Calculated properties

With HSEsol, we obtain for CaFe4Sb12 (Im-3) (remark: perhaps far from converged in the k-mesh) a T_D of 317 K. With B3LYP, we obtain for NaV2O4 (C2/c) a T_D of 483 K. With HSE06+D3, we obtain for GdAgGe (P-62m) a T_D of 320 K. With DFT-r2SCAN, we obtain for hexagonal close-packed technetium a T_D of 465 K. When it is measured, the Debye temperature is 411 K (A3). Calculations on wurtzite InN (P63mc) with B3LYP yield a T_D of 403 K. Experiment gives it a Debye temperature of 660 K (calorimetric, fit over narrow temperature range, heat capacity Debye fit). Calculations on perovskite NGO with HSEsol yield a T_D of 518 K. In experiments on it, the Debye temperature is 514.2 K (77 K, from elastic constants, ultrasonic elastic constants). With PBE0, we obtain for A15 V3Ir a T_D of 542 K. Experimentally, it has a Debye temperature of 445 K (A15). With PBE0, we obtain for L12 HfRh3 a T_D of 434 K. When it is measured, the Debye temperature is 400 K (calorimetric, annealed 3 h at 1700 C).